Calculated properties

compound  symmetry  case  theory  remark  result  lab value
Ni2TiO4(1 1 2) surface  No. 91  -  r2SCAN  -  surface energy 1.42 J m⁻²  -
Ga2AlN3  No. 44  -  G0W0@r²SCAN (with r²SCAN's spin-orbit coupling added)  -  theoretical min. direct gap (G0W0, incl. SOC) 4.23 eV; theoretical G0W0+SOC direct–fundamental gap difference 0.00 eV  -
ordered Mg2.5Zn0.5N2  No. 59  Cl interstitial (Cl_i)  the study of a defect in DD-RSH-CAM (with r²SCAN's lattice and size correction)  -  DD-RSH-CAM donor transition level below the conduction band minimum 0.47 eV; defect acceptor level above the VBM (DD-RSH-CAM) 2.42 eV; DD-RSH-CAM depth of the defect's deepest level from the nearer band edge 0.47 eV  -
ordered Ga0.5Al0.5Sb  No. 160  Zn substitutional on Al (Zn_Al)  a hydrogen-like model (on r²SCAN's band mass)  a hydrogen-like estimate  energy of the defect's acceptor level (E_VBM = 0) 0.03 eV; energy separation between the deepest defect level and the nearest band edge 0.03 eV  -
Gd4C2Cl5  Immm  (013) surface  r2SCAN  -  surface energy 0.37 J m⁻²  -
NdOCl  P4/nmm  (001) surface  r²SCAN+rVV10  4f levels left out  IP 7.51 eV  -
Mg7Al22O40  Cm  -  HSE06  -  theoretical Eg 4.75 eV  -
Be2Sn2As3P  C2  -  G0W0@r²SCAN (with r²SCAN's spin-orbit coupling added)  -  theoretical min. direct gap (G0W0, incl. SOC) 1.63 eV; theoretical G0W0+SOC direct–fundamental gap difference 0.20 eV  -
K2CrO4  Pnma  no spin  r2SCAN  -  ΔEf -2.15 eV per atom  K2CrO4 (orthorhombic, Pnma): formation enthalpy = -1383 kJ/mol (298 K)
Zn7FeTa8O28  No. 1  -  r2SCAN  -  ρ 7.28 g cm⁻³; ΔE vs. competing phases 9 meV per atom; cohesive energy of the solid 6.16 eV per atom  -
Sc4AsSe3  No. 47  -  r²SCAN+rVV10  -  mean atomic volume 20.2 Å^3/atom  -
Na2TeO3  P21/c  -  HSE06  -  theoretical direct band gap 4.60 eV; theoretical fundamental gap including spin–orbit effects 4.51 eV; ρ 4.18 g cm⁻³; ΔE vs. competing phases -61 meV per atom  -
MgWO4  No. 65  -  r2SCAN  -  ρ 6.81 g cm⁻³; ΔE vs. competing phases 149 meV per atom; cohesive energy of the solid 6.01 eV per atom  MgWO4 (P2/c): density = 6.89 g/cm³
ordered In0.875Al0.125As(3 1 1) surface  No. 216  -  r²SCAN+rVV10  -  surface energy 0.87 J m⁻²  -
YBO3  P21/c  -  r²SCAN+rVV10  -  theoretical Eg 5.91 eV  -
Ti5Si  No. 155  N interstitial (N_i)  r2SCAN  -  N binding energy (one added atom) 2.53 eV; lattice volume expansion due to a single nitrogen interstitial 5.2 Å³; change in total cell magnetisation on addition of one nitrogen atom 0.00 μB  -
La16CoCu15Sb32  No. 121  -  r²SCAN+rVV10  the magnetic order is undecided  net magnetization 0.00 μ_B/atom  -
TlSe-type TlInSe2  -  -  HSE06  -  mean atomic volume 29.1 Å^3/atom  volume = 27.90 Å³/atom (diffraction)
Sr2P2Se6(0 1 1) surface  No. 14  -  r2SCAN  -  surface energy 0.25 J m⁻²  -
SrLaMnSbO6  Pc  neutral O vacancy, O-rich  r²SCAN+U  -  E_form 4.45 eV  -
Zr6O2N  Pnnm  -  r2SCAN  -  theoretical Eg 0.00 eV  -
ordered Hg0.25Cd0.75Te  No. 121  -  r2SCAN  -  net magnetization 0.00 μ_B/atom  -
Ti4TaC4  No. 87  native C interstitial (C_i)  r2SCAN  -  C binding energy (one added atom) 2.40 eV; lattice volume expansion due to a single carbon interstitial 1.2 Å³; change in total cell magnetisation on addition of one carbon atom 0.00 μB  -
Cd16OS16  Cm  no spin  r2SCAN  -  mean atomic volume 24.9 Å^3/atom  -